BaGe2Sc (No. 63)
functional: DFT-PBEsol
ΔEf: -0.61 eV/atom

RhSiTe (No. 14), gap: own, wavelength: 2000, thickness: 500
functional: r2SCAN with independent particles and HSEsol's gap, at long wavelengths
independent-particle refractive index in the long-wavelength limit: 4.21
IPA birefringence Δn(0) in the static limit: 0.465

Ag8Ba (No. 44)
functional: DFT-PBEsol
bulk modulus K: 75 GPa

Be3O13Si3Zn4 (No. 218)
functional: r2SCAN, quasi-harmonic to first order
r2SCAN-calculated average linear thermal expansivity at T = 300 K: 3.8 ×10⁻⁶ K⁻¹
linear thermal expansivity α averaged from 300 K to 1000 K using the r2SCAN meta-GGA: 5.7 ×10⁻⁶ K⁻¹
Grüneisen γ (300 K, r²SCAN): 0.66
isochoric temperature derivative of pressure at 300 K from r2SCAN: 1.61 MPa/K

BMgO3Rb (No. 198)
functional: DFT-r2SCAN
ρ_calc: 3.36 g/cm3
decomposition energy ΔEd (compound minus competing phases): -1 meV atom⁻¹
E_coh: 5.48 eV/atom

B8HgTi5 (No. 47)
functional: DFT-r2SCAN
bulk modulus K: 208 GPa

MoN4V3 (No. 187)
functional: DFT-r2SCAN
ρ_calc: 7.12 g/cm3
decomposition energy ΔEd (compound minus competing phases): 6 meV atom⁻¹
E_coh: 6.00 eV/atom
Fermi-level density of states: 0.29 per eV per atom

BGe2Os3Sc3 (No. 189), (10-11) face
functional: DFT-r2SCAN
surface energy per unit area: 2.17 J m⁻²

CsCuPSe2Te (No. 14)
functional: DFT-HSE06
computed smallest direct gap: 2.37 eV
computed band gap including spin-orbit coupling: 2.30 eV

Ti2SnO6 (P321), (11-21) surface
functional: DFT-r2SCAN
surface energy per unit area: 1.13 J m⁻²

Cd3Te2S (P3m1)
functional: strained cells' levels (r2SCAN, without spin-orbit coupling)
electron deformation potential: 3.3 eV

TlCuO (Pnma)
functional: r2SCAN+U
computed Eg: 1.35 eV

NiPtRh2O6 (R3)
functional: r2SCAN+U
V/N: 10.6 Å³/atom

Ga4Mg2Zn (No. 139), (101) face
functional: DFT-r2SCAN
surface energy per unit area: 0.77 J m⁻²

rutile vanadium dioxide
functional: DFT-r2SCAN
bulk modulus K: 242 GPa
lab value: VO2 (monoclinic M1, P21/c): bulk modulus 194 GPa (single crystal, 300 K, single-crystal XRD equation of state)

Au3BrRb4 (No. 229), carriers: holes
functional: PBEsol, with the gap widened to HSE06's
ε∞ (scissor-corrected to the HSE06 gap): 4.8
ε_static (Eg widened to the HSE06 value): 9.7

Y5Co2Bi (I4/mcm)
functional: DFT-PBEsol
ρ_calc: 6.70 g/cm3
Fermi-level density of states: 1.15 per eV per atom

BNb6Ta2 (No. 63), (061) face
functional: DFT-r2SCAN
work function: 3.82 eV

O6RhSbSn (No. 102)
functional: DD-r2SCANH with spin-orbit coupling
DD-r²SCANH Eg(min. direct) − Eg(fundamental): 0.12 eV

As4Ge2H4P2Zn3 (No. 122)
functional: r2SCANh, of the electrons alone, at long wavelengths
refr. index: 2.869
optical birefringence: 0.033

CaMgS8Tm5 (No. 71)
functional: DFT-r2SCAN
remark: 4f moments left out
total magnetic moment per atom: 0.00 Bohr magnetons per atom

PtSe (R-3m)
functional: rev-vdW-DF2
ρ_calc: 11.46 g/cm3
decomposition energy ΔEd (compound minus competing phases): 46 meV atom⁻¹
Fermi-level density of states: 0.56 per eV per atom

Ca3CdO4 (No. 221)
functional: DFT-r2SCAN
ρ_calc: 4.54 g/cm3
decomposition energy ΔEd (compound minus competing phases): 2 meV atom⁻¹
E_coh: 5.07 eV/atom

Sb2SeSr4 (No. 55)
functional: DFT-HSE06
HSE06 hole complexity factor: 2.5
mh* in the lightest direction (HSE06): 0.31 mₑ
HSE06-calculated hole mass mh along the highest-mass direction: 9.29 mₑ
smallest HSE06 direct gap between the top two valence bands near the band edge: 0.00 eV
assured valence-band Fermi surface complexity factor Nv*K* from HSE06: 2.5
assured hole density-of-states effective mass (HSE06): 1.19 mₑ

CuMgSn (No. 187)
functional: r2SCAN+rVV10
total magnetic moment per atom: 0.00 Bohr magnetons per atom

C2SeTi3 (No. 194)
functional: DFT-r2SCAN
shear modulus μ: 143 GPa
elastic modulus (E): 344 GPa

NbSiTe (No. 129), spin-orbit: if heavy
functional: the Boltzmann equation for a metal (on r2SCAN's electron-phonon coupling, with PBEsol's spin-orbit correction)
r2SCAN electron-phonon resistivity at 300 K, SOC-corrected where applicable: 28.50 μΩ-cm
ρph(300 K) along the best-conducting direction (r2SCAN, SOC-corrected where applicable): 20.13 μΩ-cm
resistivity anisotropy ρ_max/ρ_min (r2SCAN, with any spin-orbit correction): 8.43
r2SCAN electron mean free path at 300 K, including any spin-orbit correction: 7.5 nm
Drude momentum relaxation time of electrons at 300 K in r2SCAN, with any spin-orbit coupling correction included: 14.6 fs
electrical resistivity of a square nanowire 8 nm wide at 300 K (r2SCAN, with any SOC correction): 36.7 μΩ-cm

Bi3F9O6Y4 (No. 7), spin-unpolarized
functional: DFT-r2SCAN
ρ_calc: 6.79 g/cm3
E_coh: 5.49 eV/atom

Ti2Cu3 (I4/mmm)
functional: DFT-r2SCAN
ΔEf: -0.10 eV/atom
lab value: formation enthalpy -46.8 kJ/mol (calorimetry)

BrCl3CuPd (No. 55)
functional: r2SCAN+rVV10
bulk modulus K: 21 GPa

BiCa7F16LiS4Y2 (No. 65)
functional: r2SCAN+rVV10
ΔEf: -3.66 eV/atom

O4PtW (No. 2)
functional: r2SCAN+U
total magnetic moment per atom: 0.00 Bohr magnetons per atom